## zirconium diselenide (ZrSe2) in #11
GFN1-xTB (tight binding) results
remark: doubtful: it relaxed to a cell whose proportions differ from the given one's by over 8%
calculated E_gap: 0.60 eV
expt.: ZrSe2 (P-3m1): optical gap 1.2 eV (nominal composition, actually Se-deficient, optical measurements)

## Mg2HfZrN4 in #10
DD-r2SCANH results
calculated E_gap: 2.35 eV

## LaGdGa2Al6 in Amm2
PBEsol+SOC results
calculated E_gap: 0.00 eV

## Ti2IrRh in #225
GGA-PBEsol results
calculated E_gap: 0.00 eV

## MgZnO2 in #129, under 3 GPa
GGA-PBEsol results
calculated E_gap: 2.02 eV
expt.: Mg0.5Zn0.5O (alloy): band gap 4.5 eV (film, metastable solid solution)

## In4AlN3Sb2 in #8
GGA-PBEsol results
calculated E_gap: 0.00 eV

## Ag3AlGa2O6 in #12, uniaxial [001] strain of -1%
DD-r2SCANH results
calculated E_gap: 2.84 eV

## ScIn2AlN4 in #160
mBEEF results
calculated E_gap: 2.07 eV

## BaSrNb2O6 in #225, under 10 GPa
HSE06 results
calculated E_gap: 0.00 eV

## LuAlBr6 in #5
rVV10 results
calculated E_gap: 3.04 eV

## SrHfF6 in R-3m, on the lattice of SrTiF6
GGA-PBEsol results
calculated E_gap: 7.06 eV

## CaMg2H6 in #123
DD-RSH-CAM results
calculated E_gap: 4.61 eV

## TiPd2Cd in #123, in the TiPd2In lattice
HSE06 results
calculated E_gap: 0.00 eV

## ZrSiC2 in P3m1, -1.2% biaxial strain in the (0001) plane
TASK results
calculated E_gap: 1.14 eV

## monoclinic Cu2GeS3 in Cc, -1.5% biaxial strain in the (001) plane
vdW-DF-cx results
calculated E_gap: 0.26 eV
expt.: unstrained Cu2GeS3 (Cc): band gap 1.59 eV (exciton photoluminescence)

## Zr3Li3Cu2 in #189
GGA-PBEsol results
calculated E_gap: 0.00 eV

## Sc2ZrRu3Si3 in #38
HSE06 results
calculated E_gap: 0.00 eV

## VNi5 in #2
MS2 results
calculated E_gap: 0.00 eV

## In2GaAlN4 in P-42m, -3% biaxial strain in the (001) plane
r²SCAN results
calculated E_gap: 1.20 eV

## Ba2GaO3Cl in #129
sX-LDA results
calculated E_gap: 3.29 eV

## CNH6F in #160, under biaxial strain of +1% in the (0001) plane
DD-r2SCANH results
calculated E_gap: 11.35 eV

## RhPt2Si in C2/m
LDA results
calculated E_gap: 0.00 eV

## ScCo4Zn in #216, uniaxial [111] strain of +1.5%
HSE06 results
calculated E_gap: 0.00 eV

## BaAu2GaGe in #119, ε_biax = -2.25% in the (110) plane, all other strains zero
HSE06 results
calculated E_gap: 0.00 eV